Computed values

* rutile GeO2 (space group P4_2/mnm, No. 136), -3.6% biaxial strain in the (001) plane: PBE+D3(BJ) calculated smallest valence-to-conduction band gap at the same k-point 1.790 eV [lab value: unstrained GeO2 (rutile, P42/mnm): band gap = 4.68 eV (10 K, optical absorption)]
* tetragonal Pt2Si, +2.25% uniaxial strain along [100]: DFT (PBEsol) density of states within about 0.2 eV of the Fermi energy 0.264 states/eV per atom, mean Fermi velocity ⟨vF⟩ 9.860 10⁵ m/s, direction-averaged Drude plasma frequency 7.116 eV, product of resistivity and electron mean free path, averaged over directions 10.86 10⁻¹⁶ Ω m², energy relative to the unstrained structure 4.102 meV/atom, uniaxial normal stress (compression negative) 3.602 GPa
* rhombohedral F3Ga: DFT (PBEsol) cell volume per atom 11.8 Å³ per atom [lab value: volume = 11.77 Å³/atom (293 K, diffraction)]
* CSnTi2 MAX phase, -2% uniaxial strain along [0001]: DFT (PBEsol) (remark: doubtful: the result may have an error that comes from the set-up or the analysis) e-ph resistivity at 300 K (I ∥ c) 24.00 μΩ cm
* AuPt (space group R-3m, No. 166): r2SCAN meta-GGA lowest q = 0 optical phonon frequency ν_opt (minus sign if imaginary) 62.68 cm⁻¹
* ordered Cd0.5Hg0.5Te (space group P3m1, No. 156): PET-OMAD-S (machine-learned potential) modulus of rigidity (Hill average) 11.69 GPa, Hill-averaged Young's modulus 31.93 GPa, single-crystal elastic constant C11 56.25 GPa, single-crystal elastic constant C12 35.00 GPa, single-crystal elastic constant C13 26.78 GPa, single-crystal elastic constant C33 66.15 GPa
* KI (space group Pm-3m): r2SCAN meta-GGA density 3.482 g/cm^3, ⟨dNN⟩ 3.719 Å, lattice parameter along the a axis 4.294 Å, mean bond length between the K site and its 8 nearest neighbours 3.719 Å [lab value: KI (Fm-3m): density = 3.13 g/cm³ (theoretical density)]
* CaRh2Si2 (space group I4/mmm, No. 139): DFT-LDA E_form -1.05 eV atom⁻¹